Computed values

We ran hybrid DFT (HSE06) on Ru2GeSi (space group P21) (uniaxially strained by -0.75% along [010]) (remark: doubtful: the step to a band edge, which was taken from another method's bands, may not hold here) and found that its computed minimum direct band gap is 0.668 eV. In the lab, unstrained RuSi0.5Ge0.5 (alloy, P213) shows a band gap of 0.2 eV (electrical transport).
When Sn2CuAu (space group P-31m) is calculated with PET-OMat-S (machine-learned potential), the formation energy is -0.12 eV/atom.